W2MoSi6 (C222) (-1% biaxial strain in the (001) plane) was studied in PET-OMat-S (machine-learned potential), where its volume equals 13.4 Å³/atom.
Within RPBE, Sc2GaAlO6 (R3) is found to have an energy of formation of -2.87 eV/atom.
tetragonal Ni2HfSi2 (I4/mmm) was studied in PBE+SOC, where its density of states within about 0.2 eV of the Fermi level equals 0.537 states/eV per atom.
HfZrTi3N5 (Imm2) was studied in PET-OMat-S (machine-learned potential), where its lowest optical phonon at the zone centre (negative if imaginary) equals 118.5 cm⁻¹.
Within HSEsol, Ga4AsP3 (Amm2) is found to have a calculated smallest direct gap of 1.879 eV.
Within PET-MAD-S 1.6 (machine-learned potential), rhombohedral ScLiF4 (R-3m) (at 3 GPa) is found to have a volume of 10.5 Å³/atom.
hexagonal Ni4FeLa (P-6m2) (+2.25% biaxial strain in the (0001) plane) was studied in RPBE, where its density of states within about 0.2 eV of the Fermi level equals 0.969 states/eV per atom, its spin polarisation near the Fermi level equals -56.30 % and its largest spin moment on one atom equals 2.670 μB. Measurements on unstrained Ni4FeLa (alloy, P6/mmm) find an ordered moment of 2.11 μB (for Fe, 20 K, neutron powder diffraction).
InAlN2 (P4/mmm) was studied in DFT-PBE, where its elastic constant C33 equals 305.6 GPa and its elastic constant C44 equals 168.8 GPa.
Within DFT-PBEsol, orthorhombic ordered LiTa0.5Nb0.5O3 (Pmm2) is found to have a mean electron mass of 0.54 m_e.
orthorhombic Ni4LaSr2O8 (Amm2) was studied in PBE+U, where its energy of formation equals -2.05 eV/atom.
Within DFT-PBEsol, monoclinic NbHfN2 (C2/m) (-1.2% uniaxial strain along [100]) is found to have a density of states within about 0.2 eV of the Fermi level of 0.342 states/eV per atom.
monoclinic Mn3Cr3As2 (C2) was studied in DFT-PBE, where its net moment equals 0.16 μB/atom.
monoclinic ZnCd2SSe2 (Cm) (+2% biaxial strain in the (100) plane) was studied in Stillinger-Weber (force field), where its volume equals 25.5 Å³/atom.
Within DFT-PBEsol, monoclinic Al2PtCo (P2/m) is found to have a shortest distance from Al to its first shell of neighbours of 2.482 Å and a longest distance from Al to its first shell of neighbours of 3.047 Å.
Within vdW-DF-C09, tetragonal MoVSe5 (I4mm) is found to have an energy of formation of 0.12 eV/atom.
Within HSE06@PBE, GaInO3 (R3c) is found to have a calculated smallest direct gap of 3.009 eV. When GaInO3 (β-Ga2O3 type, C2/m) is measured, the band gap is 3.3 eV (approximate).
Within PET-OMAD-S (machine-learned potential), a 2D sheet of Ge2SbScSe5 (+1% biaxial strain in its plane) is found to have an energy relative to the unstrained cell of 1.218 meV/atom and a mean in-plane stress, positive in tension of 1.296 N/m.
BiSbTe3 (R3m) (-1.5% biaxial strain in the (0001) plane) was studied in PBE+D3(BJ) (remark: without LO-TO splitting), where its top optical phonon equals 163 cm-1. In experiments on unstrained BiSbTe3 (alloy, R-3m), the highest zone-centre phonon is 155.5 cm⁻¹ (Raman).
monoclinic ordered GaP0.25As0.25Sb0.5 (Cm) (-0.8% biaxial strain in the (001) plane) was studied in DFT-HSE06, where its calculated band gap equals 1.07 eV.
Within DFT-PBE, hexagonal YTe (P-6m2) is found to have an energy of formation of -1.30 eV/atom.
Within PBE0, orthorhombic AlGaInAs3 (Pmm2) (-0.75% uniaxial strain along [001]) is found to have a calculated smallest direct gap of 2.031 eV.
monoclinic Al3Ni (C2/m) was studied in DFT-r2SCAN (remark: doubtful: it includes the strain energy of another functional's geometry), where its energy of formation equals -0.23 eV/atom. In experiments on Al3Ni (ε, Pnma), the formation enthalpy is -152 kJ/mol (298 K).
Within DFT-r2SCAN, Sc2AlN3 (R3) (on the lattice of Ga2AlN3) is found to have a calculated smallest direct gap of 3.572 eV.
hexagonal La2O3 (P6/mmm) (started as P-62m) was studied in GW (G0W0@PBE), where its calculated band gap equals 2.57 eV. In experiments on La2O3 (P-3m1), the band gap is 5.7 eV.
Within DFT-PBE, D022 Al3Ti (I4/mmm) is found to have a lowest optical phonon at the zone centre (negative if imaginary) of 195.2 cm⁻¹.
Within DFT-PBE, trigonal YLaO3 (P3m1) is found to have a static permittivity of 24.2. Experiment gives YLaO3 (Pnma) a static permittivity of 29 (film, La2O3 and Y2O3 combined 1:1).
t-HfO2 (+3% biaxial strain in the (001) plane) was studied in DFT-PBEsol (remark: doubtful), where its lowest optical phonon at the zone centre (negative if imaginary) equals -76.11 cm⁻¹.
Within revPBE+D3(BJ), rhombohedral AlAgSSe (R3m) (+1.5% biaxial strain in the (0001) plane) is found to have a lowest optical phonon at the zone centre (negative if imaginary) of 35.29 cm⁻¹.
Within PBE+D3(BJ), tetragonal ordered CdSe0.5Te0.5 (P-4m2) (-2.4% biaxial strain in the (001) plane) is found to have a lowest optical phonon at the zone centre (negative if imaginary) of 29.59 cm⁻¹.
C11b Ni2Ta (at 10 GPa) was studied in WC, where its volume equals 12.4 Å³/atom. Experiment gives Ni2Ta (I4/mmm) at ambient pressure a volume of 13.23 Å³/atom (diffraction).
Within DFT-r2SCAN, NbWMo2Se8 (Pmm2) (remark: doubtful: it includes the strain energy of another functional's geometry) is found to have an energy of formation of -0.73 eV/atom.
zinc-blende ZnSe (F-43m) was studied in Stillinger-Weber (force field), where its bulk modulus equals 63 GPa. As measured, it has a bulk modulus of 64.9 GPa (polycrystal, ultrasonic pulse-echo overlap).